Simulation summary

With vdW-DF-cx, we obtain for Zn3SeTe2 (P3m1) a formation enthalpy of -0.39 eV atom⁻¹.
With MACE-MPA-0 (machine-learned potential), we obtain for AgCuMg4 (P4/mmm) a volume per atom of 18.9 Å3/atom.
With DFT-r2SCAN, we obtain for ordered Ge0.25Si0.75 (P3m1) (+1.2% equibiaxial strain in (0001)) an ε_⊥ (normal to the (0001) plane) of -0.325 %.
Calculations on Ta2Zr2SiGe (Cmcm) with DFT-r2SCAN yield a formation enthalpy of -0.74 eV atom⁻¹.
With DFT-r2SCAN, we obtain for InAlY2O6 (Cm) a volume per atom of 12.8 Å3/atom.
With HSE06+BSE, we obtain for orthorhombic MgSiN2 (Pna21) (+1.2% uniaxial strain along [100]) a refractive index at λ = 589 nm from the Bethe–Salpeter equation of 2.146.
Calculations on Al2SSe2 (Cm) with DFT-PBEsol yield a B_0 of 32 GPa.
With rMS-RPBEl, we obtain for AgSr2P (R-3m) a volume per atom of 34.9 Å3/atom.
Calculations on Rh (P63/mmc) ((0001)-plane biaxial strain: +2%, cell clamped out of plane) with vdW-DF2 yield a DOS within ~0.2 eV of E_F of 2.023 states/eV per atom, an average band velocity magnitude at E_F of 3.206 10⁵ m/s, an elastic strain energy of 15.55 meV/atom and an average of the two in-plane principal stresses (tension taken as positive) of 8.041 GPa.
With DFT (LDA), we obtain for Zn3Cd2S3Se2 (R3m) a volume per atom of 21.9 Å3/atom.
With DFT-PBEsol, we obtain for WHfAg2O6 (R-3) (remark: doubtful: two programs disagree under PBEsol) a static ε_r of 114.1.
Calculations on Al2CaS4 (R-3m) with r2SCAN+D3(BJ) yield an orientationally averaged effective hole mass (harmonic average) of 0.841 mₑ.
Calculations on moganite (SiO2) (-1.5% equibiaxial strain in (100)) with PET-OMat-S (machine-learned potential) yield an elastic strain energy of 0.877 meV/atom and an average of the two in-plane principal stresses (tension taken as positive) of -0.765 GPa.
With DFT-r2SCAN, we obtain for LiC2HO2 (P-1) ([100] axis strained uniaxially by +1.5%) a volume per atom of 9.8 Å3/atom. Experimentally, unstrained LiC2HO2 (P-1) has a volume of 9.79 Å³/atom (120 K, diffraction).
With DFT-r2SCAN, we obtain for SnAl3Sr2 (R-3m) a cell length a of 5.807 Å, a c-axis lattice parameter of 15.25 Å, a theoretical density of 4.194 g/cm3 and a mean distance to the closest neighbouring atom of 3.099 Å.
Calculations on Li3Ti3Ir3Sn2Si (Imm2) with DFT (LDA) yield a volume per atom of 14.2 Å3/atom.
Calculations on NiCuRu2 (Pmm2) with rSCAN yield a DOS within ~0.2 eV of E_F of 0.894 states/eV per atom and an average band velocity magnitude at E_F of 3.577 10⁵ m/s.
With WC, we obtain for ZrAg3NaSe4 (P-43m) a formation enthalpy of -0.66 eV atom⁻¹.
Calculations on HfMo2C3 (P-3m1) with DFT-PBEsol yield an ab-plane ρ × λ of 8.798 10⁻¹⁶ Ω m², a ρλ figure of merit for c-axis transport of 10.98 10⁻¹⁶ Ω m², a Poisson's ratio (Voigt–Reuss–Hill average) of 0.299, a speed of sound (longitudinal, polycrystalline) of 7.046 km/s, a polycrystalline transverse sound velocity of 3.773 km/s and a Debye temperature from elastic constants of 568.5 K.
With PET-OMat-S (machine-learned potential), we obtain for WAg2Cu (I4/mmm) an elastic stiffness constant C44 of 63.41 GPa and a Poisson's ratio (Voigt–Reuss–Hill average) of 0.380.
Calculations on Ge3BiGaTe6 (R3m) with DFT (LDA) yield a volume per atom of 27.3 Å3/atom.
With PET-OMat-S (machine-learned potential), we obtain for CdPbSe2 (P-4m2) a formation enthalpy of -0.49 eV atom⁻¹.
With HISS+SOC, we obtain for InLiNa2I4 (I4/mmm) an average electron effective mass of 0.25 mₑ.
Calculations on Ag4Al (C2/m) (on the lattice of Ag4In) with DFT (LDA) yield a DOS within ~0.2 eV of E_F of 0.284 states/eV per atom.